Computed values

PtNi$_{2}$ intermetallic in I4/mmm, (110)-oriented surface, 7.5 Å thick by DFT (PBEsol) -> surface energy 2.41 J/m²
LiOH in P4/nmm by PBE+D3(BJ) -> volume 8.4 Å³ per atom; vs experiment: volume = 9.08 Å³/atom (diffraction)
wolframite-type TaInO$_{4}$, (001)-oriented surface, 5.2 Å thick by r2SCAN meta-GGA -> surface energy 1.41 J/m²
rutile-type SiO$_{2}$, Pd$_\text{Si}$ center, 1/8 substitution by DFT-LDA -> lattice constant a 4.209 Å, lattice constant c 2.722 Å, mean distance from the doped site to its 6 nearest neighbours 1.918 Å, change in volume per atom 4.099 %
purple plague (AuAl2) in Fm-3m, (110) surface, 8.6 Å film by DFT (PBE) (remark: doubtful) -> density of states within about 0.2 eV of the Fermi level 0.532 states/eV per atom
hafnium zirconium titanium oxide (Hf$_{2}$ZrTiO$_{8}$) in P$\bar{4}$2m by r2SCAN meta-GGA (remark: doubtful: it includes the strain energy of another functional's geometry) -> formation energy -3.72 eV per atom
magnesium vanadium oxide (MgV$_{2}$O$_{6}$) in C2/m, (010)-oriented surface, 3.5 Å thick by PBE+U -> ionization energy 7.13 eV
MgGeN$_{2}$ in P3m1, (11$\bar{2}$0)-oriented surface, 16.0 Å thick by r2SCAN meta-GGA -> surface energy 1.16 J/m²
palladium nickel germanide (PdNiGe$_{2}$), (100) surface slab, slab thickness of about 9 Å, indexed in the ordered cell, Ni atoms nearest the surface replaced with Ir by DFT (PBEsol) -> density of states within about 0.2 eV of the Fermi level 0.491 states/eV per atom
MoReS2Te2 in Imm2, (110) surface, 10.0 Å film by DFT (PBE) (remark: doubtful: it includes the strain energy of another functional's geometry) -> surface energy 0.43 J/m²
spinel Al$_{2}$CdO$_{4}$ by DFT (PBE) -> formation energy -2.44 eV per atom; vs experiment: formation enthalpy = -1917 kJ/mol (298 K, Kubaschewski's thermochemical tables)
titanium molybdenum nitride (TiMoN$_{2}$), (10$\bar{1}$0) surface slab, ≈7-Å-thick layer by DFT (PBEsol) -> lattice constant a 2.832 Å, lattice constant b 5.528 Å, mean distance to the nearest neighbour 2.067 Å, height between the outermost atoms 6.116 Å
tantalum tungsten molybdenum nitride (Ta$_{2}$WMoN$_{4}$) in P$\bar{6}$m2 by r2SCAN meta-GGA -> density of states within about 0.4 eV of the Fermi level 0.306 states/eV per atom
tungsten niobium oxide (WNbO$_{4}$) in P$\bar{4}$2$_{1}$m by DFT (PBE) -> lattice constant a 4.968 Å, lattice constant c 5.705 Å, density 8.038 g/cm³, mean distance to the nearest neighbour 2.013 Å, mean distance from Nb to its 6 nearest neighbours 2.091 Å
scandium indium nitride (Sc$_{4}$InN$_{5}$) in I4/mmm, (110)-oriented surface, 6.8 Å thick by DFT (PBE) -> calculated smallest direct gap 1.034 eV
Co4NiSi10 in C2/m, neutral Si vacancy (site 3 of 5), 45-atom cell, from the pure elements by DFT (PBE) -> formation energy 2.06 eV
rock-salt CsCl in Fm-3m, (001) surface, 7.1 Å film by CHGNet 0.3.0 (machine-learned potential) -> surface energy 0.08 J/m²
fcc Li, (001)-oriented surface, 19.4 Å thick by DFT-LDA -> density of states within about 0.2 eV of the Fermi level 0.422 states/eV per atom
ZrTiSe2Te2, neutral Se vacancy (next to 1 Ti and 2 Zr) in a sheet, 36-atom cell by DFT-LDA (remark: doubtful) -> work function 5.13 eV
PbGeCSi in P3m1, (11-20) surface, 5.7 Å film by DFT-LDA -> surface energy 1.13 J/m²
CoHf intermetallic, (110) surface slab, around 9 angstroms thick, outermost hafnium swapped out for aluminum by DFT (PBEsol) -> work function 4.64 eV
mercury manganese rhenium oxide (Hg$_{2}$MnReO$_{6}$) in Fm$\bar{3}$m by optB88-vdW (remark: not the ground state) -> magnetic moment 0.40 μB per atom
hafnium titanium silicide (HfTi$_{3}$Si$_{8}$) in C222, As$_\text{Si}$ center (next to 5 Si and 5 Ti), 1/24 substitution by SevenNet-0 (machine-learned potential) -> substitution energy -0.05 eV
Pb$_{2}$SeTe in P4mm by HSE06@PBE -> calculated smallest direct gap 0.683 eV; vs experiment: PbSe0.5Te0.5 (alloy, Fm-3m): band gap = 0.3 eV (300 K, optical gap)